DFT results

[r²SCAN+SOC] monoclinic tungsten diphosphide, sheared by +4.5% between the [010] and [001] axes: density of states within about 0.2 eV of the Fermi level = 0.244 states/eV per atom
[DFT-r2SCAN] TiNiLa2O6 [Fm-3m, No. 225] (remark: not the ground state): largest spin moment on one atom = 1.621 μB; vs experiment: TiNiLa2O6 (P21/c): ordered moment 2.05 μB (for Ni, 1.5 K, neutron powder diffraction)
[DFT-PBEsol] RuNi [P4/mmm, No. 123], in the NiFe lattice (remark: without LO-TO splitting): highest zone-center phonon frequency = 316 cm-1
[HSEsol] ordered Ga0.5Al0.5N [P3m1, No. 156]: computed band gap = 4.2 eV
[DFT-PBEsol] TaNb2Ru9 [P-3m1]: density of states within about 0.4 eV of the Fermi level = 1.099 states/eV per atom
[MS2] monoclinic Cr3Se4 [C2/m], +2% uniaxial strain along [010]: net magnetic moment = 1.4 μB/atom
[EAM (force field)] PdCoFe2 [P4/mmm, No. 123]: volume = 12 Å³/atom
[DFT-PBE] FeMnC2O6 [R-3, No. 148]: volume = 10 Å³/atom
[PET-OMAD-S+D3(BJ) (machine-learned potential)] Y2Sc3Al2N7 [R3m]: formation energy = -1.8 eV/atom
[DFT-PBEsol] 4H-zinc sulfide [P63mc, No. 186], under biaxial strain of +1.5% in the (0001) plane: lowest optical phonon at the zone centre (negative if imaginary) = 52.83 cm⁻¹, mean electronic relative permittivity = 6.042, long-wavelength refractive index (mean over directions) = 2.458, birefringence (extraordinary less ordinary index) = -0.013; vs experiment: unstrained ZnS (phase not stated): refractive index 2.356 (298 K); unstrained ZnS (wurtzite, P63mc): size of the birefringence 0.004 (single crystal, at 1400 nm); unstrained ZnS (zincblende, F-43m): electronic permittivity 5.15
[DFT-r2SCAN] AlInZn2O5 [P63/mmc, No. 194], under biaxial strain of -1% in the (0001) plane: volume = 11 Å³/atom
[DFT-PBE] Hf2Mn3CuBi3 [P63/mcm]: formation energy = 0.2 eV/atom
[PBE+D3(BJ)] Li4SnSiP4 [Amm2]: computed band gap = 0.0 eV
[WC] Al4Ba [I4/mmm, No. 139]: density of states within about 0.2 eV of the Fermi level = 0.267 states/eV per atom
[r²SCAN+rVV10] Cu6PtRh [P-6m2, No. 187]: computed band gap = 0.0 eV
[DFT (LDA)] boron nitride [P-6m2, No. 187], relaxed from P-6m2: computed band gap = 4.2 eV; vs experiment: optical gap 6.04 eV (deep-UV cryogenic micro-photoluminescence of the exciton)
[PW91] MgCdCl4, sheet: computed smallest direct gap = 4.117 eV
[LAK] ordered Cu2Sb0.5As0.5 [P4mm, No. 99], under biaxial strain of +2.25% in the (001) plane: density of states within about 0.2 eV of the Fermi level = 0.327 states/eV per atom, energy relative to the unstrained cell = 5.983 meV/atom, mean in-plane stress, positive in tension = 3.091 GPa
[DFT-PBE] Sn2Ag3Ni3 [Pmm2, No. 25]: computed band gap = 0.0 eV
[PBE+U] Fe3Rb4O6 [C2/m, No. 12]: lattice constant a = 9.785 Å, lattice constant b = 6.513 Å, lattice constant c = 8.312 Å, β of the conventional cell = 91.10 °
[PET-OMat-S (machine-learned potential)] CrWB4 [P-6m2]: volume = 9 Å³/atom
[r²SCAN+rVV10] GaB5N5P [P3m1, No. 156]: formation energy = -0.5 eV/atom
[AM05] LiBiCl6 [R-3]: formation energy = -0.9 eV/atom
[DFT-PBEsol] Ni2PdPt3Fe2 [Pmm2, No. 25], -2.4% uniaxial strain parallel to [001]: longest distance from Pd to its first shell of neighbours = 2.728 Å, mean transverse strain = 0.956 %